| Crystal | Symmetry | Functional | Remark | Bulk modulus [GPa] | measured |
|---|---|---|---|---|---|
| SnSiGe2 | P-4m2, no. 115 | PET-MAD-S 1.6 (machine-learned potential) | - | 62 | - |
| Cu5Ni3Co4 | Pmm2, no. 25 | EAM (force field) | - | 144 | - |
| AgSe3 | Im-3m | MACE-MPA-0 (machine-learned potential) | - | 61 | - |
| silver gallate (AgGaO2) | P3m1, no. 156 | SevenNet-0 (machine-learned potential) | - | 93 | AgGaO2 (3-layer polytype, R-3m): bulk modulus 169 GPa (powder, synchrotron XRD to 9.7 GPa) |
| Al4As3P | P-43m, no. 215 | PBE | - | 71 | - |
| In4S3 | Pnnm | SevenNet-0 (machine-learned potential) | - | 25 | - |
| TiZrSi2 | Pmn21, no. 31 | PET-OMAD-S (machine-learned potential) | - | 142 | - |
| Sn4Si7Ge | Cm, no. 8 | PET-MAD-S 1.6 (machine-learned potential) | - | 65 | - |
| AlIn5As6 | Cm, no. 8 | PBE | - | 51 | - |
| rock-salt SrSe | Fm-3m | PET-OMAD-S (machine-learned potential) | - | 40 | bulk modulus 45.2 GPa (powder) |
| cubic perovskite strontium tin oxide | - | PBE+D3(BJ) | - | 134 | - |
| BiSbSeTe2 | P2/m, no. 10 | PET-OMat-S+D3(BJ) (machine-learned potential) | - | 34 | - |
| AlScLu2O6 | R3, no. 146 | MACE-MPA-0 (machine-learned potential) | - | 173 | - |
| MnBa2O3 | C2/c, no. 15 | PET-OMat-S (machine-learned potential) | not the ground state | 65 | - |
| Li2CrO4 | Cmcm | PET-OMAD-S (machine-learned potential) | - | 54 | - |
| ZnMgSe2 | P3m1, no. 156 | PBE | - | 50 | - |
| Ga9In3TeSe2S9 | P31m, no. 157 | MACE-MPA-0+D3(BJ) (machine-learned potential) | - | 33 | - |
| AlSc5N6 | P31m, no. 157 | PBE | - | 160 | - |
| InGa2Al3P6 | P31m | LDA | - | 86 | - |
| In3Al5P6As2 | C2, no. 5 | PBE | - | 70 | - |
| Mn3S2Se | Immm, no. 71 | PET-OMat-S (machine-learned potential) | - | 29 | - |
| Cd2SeTe | P3m1, no. 156 | PET-OMat-S (machine-learned potential) | - | 39 | - |
| ZrHf2SSe5 | Cm, no. 8 | PET-OMAD-S+D3(BJ) (machine-learned potential) | - | 43 | - |
| Ga6P5N | P31m | r²SCAN | - | 98 | - |
| BaSr | Pm-3m | r²SCAN | - | 9 | - |
| Ta3Nb | Fm-3m | MACE-MPA-0 (machine-learned potential) | - | 186 | - |
| CoNiAlIn | I4/mmm | PET-OMat-S (machine-learned potential) | - | 140 | - |
| Cu3Au-type Au3Pd | - | PET-OMAD-S (machine-learned potential) | - | 172 | - |
| As4Sb4Se5STe6 | P-1 | PET-OMat-S+D3(BJ) (machine-learned potential) | - | 36 | - |
| Cd6TeSSe4 | Cm, no. 8 | MACE-MPA-0 (machine-learned potential) | - | 40 | - |
| Zn3CdO4 | Cm, no. 8 | MACE-MPA-0 (machine-learned potential) | - | 114 | - |
| SnGe3 | P-4m2 | PET-OMAD-S (machine-learned potential) | - | 55 | - |